DFT results

Compound & Symmetry & Case & Method & Remark & Result & experiment \\
\hline
Ir5 O30 Ta9 & C2 & - & r2SCANh & - & calculated energy gap including spin-orbit interaction 2.17 eV; ρ_calc 10.19 g/cm³; ΔE vs. competing phases 152 meV per atom & - \\
F8 Mg3 Na2(31-1) slab & C2/m & - & r2SCAN+rVV10 & - & specific surface energy 0.61 J m⁻² & - \\
Cs1 O6 Te2 & R-3m & - & DFT (r2SCAN) & - & electronic part of the relative permittivity (εel) 5.84; lowest optical phonon frequency ω_opt(Γ) 57 cm⁻¹; highest optical phonon frequency for q → 0 including the nonanalytic term 746 cm⁻¹ & - \\
Ba1 La1 O6 Sc1 Ti1 & R3 & - & DFT (r2SCAN) & - & ρ_calc 5.91 g/cm³; ΔE vs. competing phases 17 meV per atom; cohesive energy of the solid 6.78 eV atom⁻¹ & - \\
S1 Se1 W1 & P-6 & - & hybrid DFT (HSE06) & - & calculated Eg (direct) 1.25 eV & S1 Se1 W1 (alloy, P63/mmc): optical gap 1.77 eV (1 layer, micro-photoluminescence peak) \\
Mg6 O8 W1 & Cmmm & - & r2SCAN with independent particles and G0W0's gap, where absorption reaches 1 per μm & by direct transitions alone, 0.43 eV above the indirect gap & threshold energy hν for an absorption coefficient of 1 per micron 2.91 eV & - \\
Ge4 Mo1 O11 & P-1 & - & DFT (PBEsol) & - & ρ_calc 5.94 g/cm³; ΔE vs. competing phases 42 meV per atom & - \\
Cs6 O7 Ti2 & P21/c & - & DFT (r2SCAN) & - & elastic shear modulus 14 GPa; tensile modulus 37 GPa & - \\
N2 O4 Ta2 Ti1 & P-1 & - & r2SCANh, of the electrons alone, at long wavelengths & - & optical refractive index 2.668; Δn 0.149 & - \\
K5InSe4 & Pbca & (210) surface & r2SCAN+rVV10 & - & specific surface energy 0.26 J m⁻² & - \\
CmVO4 & P21/c & temperature: 600 & Boltzmann equation in r2SCAN+U & - & mean phonon Γ/ω at 600 K (r2SCAN+U BTE) 6.73 %; off-diagonal share of the phonon thermal conductivity at 600 K in an r2SCAN+U BTE calculation 40.75 % & - \\
monoclinic WO2 & P21/c & - & hybrid DFT (HSE06) & - & net spin moment 0.00 μB/atom & - \\
Be1 La1 O5 Sb1 & C2/c & - & DD-r2SCANH with spin-orbit coupling & - & excess of the smallest direct bandgap over the fundamental bandgap at the DD-r2SCANH level 0.23 eV & - \\
Ba1 Rb1 Sb1(0001) slab & P63/mmc & - & DFT (r2SCAN) & - & specific surface energy 0.29 J m⁻² & - \\
3R-MoSe2 & - & - & r2SCAN+rVV10 & - & calculated band-gap energy 1.00 eV & MoSe2 (R3m): optical gap 1.54 eV (nanostructure, 1 layer, photoluminescence) \\
Ca2 P3 Pt7 Sc1 & I-4m2 & - & DFT (r2SCAN) & - & net spin moment 0.00 μB/atom & - \\
Ta3SiO6 & R-3 & - & r2SCANh & - & static dielectric constant 11.3 & - \\
Ga2 Pt1 Te4 & P-3m1 & - & HSE06+D3 & - & volume per atom 25.9 Å³/atom & - \\
Hf2 N4 Si1(210) slab & Fd-3m & - & DFT (r2SCAN) & - & specific surface energy 1.51 J m⁻² & - \\
Ag2 B1 In1 O4 & I-4 & - & DFT (r2SCAN) & - & ρ_calc 6.77 g/cm³; ΔE vs. competing phases 165 meV per atom; cohesive energy of the solid 4.53 eV atom⁻¹ & - \\
Fe1 P8 Ru1 & C2 & temperature: 300 & DFT (r2SCAN) & - & lattice contribution to the thermal conductivity at 300 K, maximized over direction (Boltzmann equation, r2SCAN functional) 33.53 W m-1 K-1; directionally averaged lattice thermal conductivity κl at 300 K for a monoisotopic composition (Peierls–Boltzmann equation, r2SCAN) 28.97 W m-1 K-1; four-phonon contribution to the total scattering rate of heat-carrying phonons at 300 K (BTE, r2SCAN) 2.4 %; mean free path above which phonons carry half of the heat at 300 K (Boltzmann transport, r²SCAN) 85.2 nm; aa component of the lattice thermal conductivity tensor at 300 K (BTE with r2SCAN force constants) 33.53 W m-1 K-1; b-axis lattice thermal conductivity at 300 K from the Boltzmann transport equation with r2SCAN 28.39 W m-1 K-1 & - \\
Bi1 F1 Te1 & P4/nmm & wavelength: 193 & HSE06 with independent particles, at long wavelengths & - & independent-particle refractive index n(λ → ∞) from the HSE06 band structure 4.71; long-wavelength birefringence in the independent-particle approximation with HSE06 bands 1.997 & - \\
B1 Pt3 Sc1 & Cmm2 & - & DFT (r2SCAN) & - & ρ_calc 14.38 g/cm³; cohesive energy of the solid 6.35 eV atom⁻¹; total DOS at the Fermi energy 0.28 per eV per atom & - \\
Bi4Au2O9 & P-421c & - & hybrid DFT (HSE06) & - & net spin moment 0.00 μB/atom & - \\
Ag6SnBi & Pmm2 & - & DFT (r2SCAN) & - & ΔEf 0.05 eV atom⁻¹ & - \\
Nb3 W1(011) slab & Pmma & - & DFT (r2SCAN) & - & specific surface energy 2.75 J m⁻² & - \\
Al1 Cd1 Sb1 Te1 & R3m & - & r2SCAN+rVV10 & - & calculated band-gap energy 1.50 eV & - \\
Ge1 Mn2 Te4(101) slab & Pnma & - & DFT (r2SCAN) & - & specific surface energy 0.37 J m⁻² & - \\
CdSb-type ZnAs & - & temperature: 300, bands: hse06, carriers: electrons, doping: 19 & r2SCAN's bands fitted to HSE06's (with spin-orbit coupling) & - & HSE06 band gap of the underlying bands, including spin–orbit coupling 0.90 eV & - \\
Ga3 N5 Sn1 Zn1 & P21 & - & DFT (r2SCAN) & - & ρ_calc 6.32 g/cm³; ΔE vs. competing phases 12 meV per atom; cohesive energy of the solid 4.14 eV atom⁻¹ & - \\
Be1 Hf1 O3 & R-3c & - & hybrid DFT (HSE06) & - & calculated band-gap energy 6.41 eV & - \\
Ga1 O3 Sc1 & R3m & - & DFT (r2SCAN) & - & ρ_calc 4.91 g/cm³; ΔE vs. competing phases 35 meV per atom; cohesive energy of the solid 6.02 eV atom⁻¹ & - \\